{"formula": "beta-silicon nitride", "case": "substitutional Li on the Si site (LiSi), substitution level 1/18", "xc": "DFT (LDA)", "remark": "doubtful: the moment doesn't fit the electron count, so bands are partly filled on this k-mesh", "net magnetic moment of the simulation cell (spin only) [μB]": 1.658, "largest local magnetic moment (spin contribution) [μB]": 0.426}
{"formula": "stibnite (antimony trisulfide)", "case": "free-standing 2D crystal, 2-layer slab", "xc": "r2SCAN+D3(BJ)", "directional harmonic mean hole mass ⟨1/mh*⟩⁻¹ [m_0]": 0.888}
{"formula": "orthorhombic As3 Ge2 Li1", "sg": "No. 44", "xc": "DFT (r2SCAN)", "mean atomic volume [Å³ per atom]": 23}
{"formula": "RbHgSbSe3", "sg": "P21/c", "xc": "hybrid DFT (HSE06)", "shortest nearest-neighbor distance [angstrom]": 2.589}
{"formula": "C5 Ta4 W1", "case": "(100) slab, thickness ≈ 14 Å, indexed as {211} in the underlying cubic cell, V substituted for the outermost Ta", "xc": "mBEEF", "net spin moment [μ_B/atom]": 0.1}
{"formula": "BiSb3S2Se4", "sg": "Pm", "xc": "rVV10", "bulk elastic modulus [GPa]": 33}
{"formula": "TaNbFe6", "sg": "P4/mmm", "xc": "DFT (r2SCAN)", "net spin moment [μ_B/atom]": 1.2}
{"formula": "cubic Fe3 Mn1 Nb4", "sg": "No. 229", "xc": "mBEEF", "remark": "doubtful: it includes the strain energy of another functional's geometry", "enthalpy of mixing ΔH_mix from the Pm-3m end members NbMn and NbFe [meV/atom]": 10.98}
{"formula": "monoclinic As4 O2 S1 Se3", "sg": "No. 8", "xc": "r2SCAN+rVV10", "me* [m_0]": 0.40}
{"formula": "Sr2Mn2SnO8", "sg": "C2/m", "case": "(110) surface, 5.2 Å film", "xc": "PET-OMat-S+D3(BJ) (machine-learned potential)", "E_surf [J m-2]": 1.0}
{"formula": "(100)-oriented tetragonal As2 Au1 Pd1 Sr1 surface", "sg": "No. 129", "case": "d_slab = 8.9 Å", "xc": "r2SCAN+rVV10", "E_surf [J m-2]": 0.9}
{"formula": "V3S4", "sg": "P63/m", "case": "Bi substituting for V, 1 in 12", "xc": "rVV10", "density of states within about 0.4 eV of the Fermi energy [states/eV per atom]": 0.565}
{"formula": "RuCo4Si5", "sg": "P4/mmm", "xc": "DFT (PBEsol)", "lowest Γ-point phonon frequency excluding acoustic modes (imaginary reported as negative) [cm^-1]": 78.90}
{"formula": "triclinic Cr1 O5 P1 Zn1", "sg": "No. 2", "case": "neutral O vacancy (VO) (site 1 of 3), 32-atom supercell", "xc": "DFT (r2SCAN)", "net magnetic moment of the simulation cell (spin only) [μB]": 0.000, "largest local magnetic moment (spin contribution) [μB]": 2.563}
{"formula": "monoclinic Ga3 In3 S2 Te4", "sg": "No. 8", "case": "substitutional Pb on the Ga site (PbGa) (site 2 of 3), substitution level 1/9", "xc": "rev-vdW-DF2", "remark": "doubtful: it includes the strain energy of another functional's geometry", "energy of substitution [eV]": 0.7}
{"formula": "MnCo2Ge", "sg": "Fm-3m", "case": "Y substituting for Mn, 1 in 8", "xc": "DFT (r2SCAN)", "density of states within about 0.4 eV of the Fermi energy [states/eV per atom]": 0.393, "spin polarization near the Fermi level [%]": 50.23, "net magnetic moment of the simulation cell (spin only) [μB]": 36.21, "largest local magnetic moment (spin contribution) [μB]": 3.376}
{"formula": "tetragonal B2 Fe1 Ir5 Sc2", "sg": "No. 127", "case": "substitutional C on the B site (CB), substitution level 1/8", "xc": "DFT (PBEsol)", "energy of substitution [eV]": 2.4}
{"formula": "orthorhombic Ag1 S1 Sc1 Se2 Sr1", "sg": "No. 63", "xc": "DFT (r2SCAN)", "mean atomic volume [Å³ per atom]": 23}
{"formula": "orthorhombic Ag2 Te3", "sg": "No. 71", "xc": "PET-OMAD-S (machine-learned potential)", "enthalpy of formation [eV atom⁻¹]": 0.1}
{"formula": "orthorhombic Co1 F4 Mg1", "sg": "No. 65", "case": "substitutional O on the F site (OF) (next to 1 Co and 2 Mg), biaxial ε∥ = +1% on (001) ≡ {001}_tet, 6.25% O", "xc": "DFT (PBEsol)", "unit-cell parameter a [angstrom]": 6.627, "length of lattice vector b [angstrom]": 6.656, "c [angstrom]": 3.083, "average bond length at the dopant site (3 nearest neighbors) [angstrom]": 1.934, "volumetric strain based on volume per atom [%]": -0.423}
{"formula": "trigonal As1 Pt1", "sg": "No. 164", "case": "substitutional Cu on the Pt site (CuPt), substitution level 1/18", "xc": "DFT (LDA)", "density of states within about 0.4 eV of the Fermi energy [states/eV per atom]": 0.397}
{"formula": "hexagonal Al1 Pt2 Y1", "sg": "No. 194", "xc": "DFT (r2SCAN)", "mean atomic volume [Å³ per atom]": 19}
{"formula": "trigonal Cs2 F6 Mo1", "sg": "No. 164", "case": "substitutional K on the Cs site (KCs), substitution level 1/6", "xc": "revPBE0", "net magnetic moment of the simulation cell (spin only) [μB]": 6, "largest local magnetic moment (spin contribution) [μB]": 1.274}
{"formula": "AuIn2", "sg": "Fm-3m", "case": "(311) surface, 9.9 Å film", "xc": "MGGAC", "theoretical Eg [eV]": 0.0, "experimental value": "bulk AuIn2 (Fm-3m): band gap = 0 eV (a metal, no gap)"}
{"formula": "Ti3Rh2Pt2", "sg": "C2/m", "case": "(001) surface, 18.8 Å film", "xc": "DFT (r2SCAN)", "E_vac − EF [eV]": 4.4}
{"formula": "(010)-oriented monoclinic C1 Se5 Y6 surface", "sg": "No. 12", "case": "d_slab = 11.9 Å", "xc": "DFT (r2SCAN)", "density of states within about 0.2 eV of the Fermi energy [states/eV per atom]": 0.628}
{"formula": "monoclinic Al3 Si2 Y2", "sg": "No. 12", "case": "substitutional Ta on the Y site (TaY), substitution level 1/8", "xc": "hybrid DFT (HSE06)", "energy of substitution [eV]": 2.1}
{"formula": "AuInSn", "sg": "P63mc", "case": "neutral Sn vacancy, 24-atom cell, from the pure elements", "xc": "DFT (r2SCAN)", "defect formation energy [eV]": 0.7}
{"formula": "CaMgSn", "sg": "P4/nmm", "case": "Bi substituting for Sn, 1 in 8", "xc": "DFT (PBEsol)", "density of states within about 0.4 eV of the Fermi energy [states/eV per atom]": 0.356}
{"formula": "monoclinic Br6 Re1 Tl2", "sg": "No. 12", "case": "substitutional Se on the Br site (SeBr) (site 1 of 2), substitution level 1/24", "xc": "DFT (LDA)", "remark": "not the ground state; doubtful: the moment doesn't fit the electron count, so bands are partly filled on this k-mesh", "theoretical energy of the lowest unoccupied state relative to the highest occupied state [eV]": 0.000}
{"formula": "orthorhombic Mo2 Ta3 W3", "sg": "No. 38", "case": "neutral Mo antisite on the Ta site (MoTa) (next to 2 Mo, 2 Ta and 4 W), 32-atom cell, μi = μi(pure element)", "xc": "r2SCAN+SOC", "remark": "doubtful: it includes the strain energy of another functional's geometry", "defect formation energy [eV]": -0.1}
{"formula": "La3Bi7", "case": "(010) film, about 13 Å thick, with Sn for the outermost Bi", "xc": "DFT (PBEsol)", "nearest-neighbor distance averaged over all atoms [angstrom]": 3.331, "vertical height h between the lowest and highest atoms [angstrom]": 9.953, "nearest-neighbor distance between a substituted site and the rest of the film [angstrom]": 3.423}